Calculated properties

PBE+D3(BJ) gives Hf$_2$ZrSe$_6$ in P-31m (at 3 GPa) a change in cell volume of -6.707 %. PBE gives ZrP$_2$S$_6$ in Fdd2 (+2.4% biaxial strain in the (100) plane) an orientationally averaged effective hole mass (harmonic average) of 1.530 m₀. SevenNet-0 (machine-learned potential) predicts that RbAgF$_3$ in Pm-3m (-0.5% uniaxial strain along [111]) has a volume per atom of 17 A^3/atom. Measurements on unstrained RbAgF3 (I4/mcm) find a volume of 16.94 Å³/atom (diffraction). r2SCAN gives 27R-SiC in R3m a calculated lowest direct bandgap of 3.611 eV. In the lab, SiC (3C, F-43m) shows a smallest direct gap of 6.0 eV (298 K). PBEsol predicts that a sheet of VTe2 (+1% biaxial strain in its plane) (remark: doubtful) has an electronic density of states near the Fermi level (within about 0.2 eV) of 0.635 states/eV per atom and a maximum atom-resolved spin moment of 0.701 Bohr magnetons. PBE+D3(BJ) predicts that HfSSe in P3m1 (+4.5% shear strain between [0001] and [1-100]) has a lowest optical-branch frequency at the BZ center (negative for an imaginary mode) of 107.0 cm-1. r2SCAN predicts that La3Ta2N3O4 in I-4m2 (-2.25% uniaxial strain along [110]) has a volume per atom of 14 A^3/atom. PBE+U predicts that Zn2Fe2Ta2O9 in C2 has an E$_f$ of -2.4 eV/atom. PBE+U gives SrCr2F10 in C2 a magnetic moment per atom of 0.0 μB/atom. PBEsol gives ordered Sn$_{0.2}$Si$_{0.3}$Ge$_{0.5}$ in R3m (+2.25% shear strain between [010] and [001]) a calculated band gap E$_g$ of 0.0 eV. SevenNet-0 (machine-learned potential) gives La$_2$Ni$_4$Zn$_3$Ge$_3$ in P6/mmm (+2.4% biaxial strain in the (0001) plane) a volume per atom of 17 A^3/atom. PBE+D4 predicts that In2AlP2As in P3m1 has an electron band mass of 0.07 m₀. HSE06@PBE predicts that ordered Ge$_{1.5}$Si$_{1.5}$N$_4$ in R3 (on the lattice of Zr3Si3N8) has a calculated lowest direct bandgap of 1.856 eV. PET-OMat-S (machine-learned potential) predicts that Hf$_4$Ta$_3$ in Imm2 (at 12 GPa) has a volume per atom of 19 A^3/atom. PET-OMat-S (machine-learned potential) predicts that cubic CsSnBr$_3$ (+1% uniaxial strain along [110]) has an E(ε) − E(0) of 0.206 meV per atom and a uniaxial normal stress (compression negative) of 0.160 GPa. r2SCAN predicts that ordered CsCl$_{0.5}$Br$_{0.5}$ in P4/mmm (+3% biaxial strain in the (001) plane) has a volume per atom of 40 A^3/atom. PBEsol gives KCuAgI$_3$ in Pmm2 (remark: without LO-TO splitting) a maximum zone-center phonon frequency (no LO-TO splitting) of 145 cm-1. HSEsol predicts that ordered Sn$_{0.75}$Si$_{0.25}$ in P3m1 (remark: doubtful: the step to a band edge, which was taken from another method's bands, may not hold here) has a calculated band gap E$_g$ of 0.2 eV. r2SCAN predicts that W$_2$Mo in Cmme (+2.4% biaxial strain in the (001) plane) has a cell parameter a of 3.244 Å, a lattice parameter b of 4.600 Å, a c of 13.14 Å, a crystal density of 15.71 g/cm^3, a nearest-neighbor distance averaged over all atoms of 2.722 Å and a shortest W–neighbor distance in the first coordination shell of 2.721 Å. r2SCAN+D3(BJ) predicts that BaGeAs2 in P3m1 has a mean carrier speed at the Fermi energy of 2.350 10⁵ m/s. rVV10 gives GeCr$_2$SiTe$_6$ in R3 a cell parameter a of 6.939 Å, a c of 20.66 Å, a crystal density of 5.611 g/cm^3, a nearest-neighbor distance averaged over all atoms of 2.597 Å, a shortest Ge–neighbor distance in the first coordination shell of 2.369 Å and a maximum distance from Ge to its first-shell neighbors of 2.654 Å. r2SCAN predicts that HfNbN$_2$ in Cm (+1% biaxial strain in the (001) plane) has a cell parameter a of 16.52 Å, a lattice parameter b of 3.173 Å, a c of 5.461 Å, a crystal density of 11.01 g/cm^3, a nearest-neighbor distance averaged over all atoms of 2.209 Å and a shortest N–neighbor distance in the first coordination shell of 2.180 Å. HSE03 predicts that Zr$_3$VO$_8$ in Pm-3m has a magnetic moment per atom of 0.1 μB/atom. PBE gives an isolated sheet of In$_2$Te$_3$ (+2.25% biaxial strain in its plane) an E(ε) − E(0) of 7.434 meV per atom and a mean in-plane stress (σ$_{xx}$ + σ$_{yy}$)/2 (negative in compression) of 1.597 N/m. TASK gives Zn2SSe in P3m1 (-2.25% uniaxial strain along [0001], other dimensions held) a calculated lowest direct bandgap of 3.319 eV. r2SCAN predicts that HfZr$_2$SiO$_8$ in Amm2 (on the lattice of HfZr2GeO8) has a nearest-neighbor distance averaged over all atoms of 1.931 Å and an average Si-site bond length (4 nearest neighbors) of 1.829 Å. r2SCAN predicts that ordered K$_{0.5}$Na$_{0.5}$Br in P-3m1 has an E$_f$ of -2.0 eV/atom. PBE gives NdCo10Si2 in P4/nmm an E$_f$ of -0.2 eV/atom. PBE+U predicts that ordered Mg$_{0.25}$Zn$_{0.75}$O in Pmm2 (+0.8% uniaxial strain along [100]) has a calculated lowest direct bandgap of 2.123 eV. In experiments on Mg0.25Zn0.75O (alloy, wurtzite, P63mc), the band gap is 3.8 eV (film, 300 K, optical absorption). r2SCAN gives MgHgSeTe in P3m1 a volume per atom of 31 A^3/atom. PBEsol predicts that LiAgClBr in P4/mmm has a volume per atom of 20 A^3/atom. PBE gives ordered Sc$_{0.5}$In$_{0.5}$N in P4/mmm a polycrystalline shear modulus in the Voigt-Reuss-Hill approximation of 110.7 GPa, an isotropic Young's modulus in the Voigt–Reuss–Hill (VRH) scheme of 275.0 GPa, a second-order elastic constant C$_{11}$ of 353.9 GPa, a second-order elastic constant C$_{12}$ of 65.98 GPa and a second-order elastic constant C$_{13}$ of 120.5 GPa.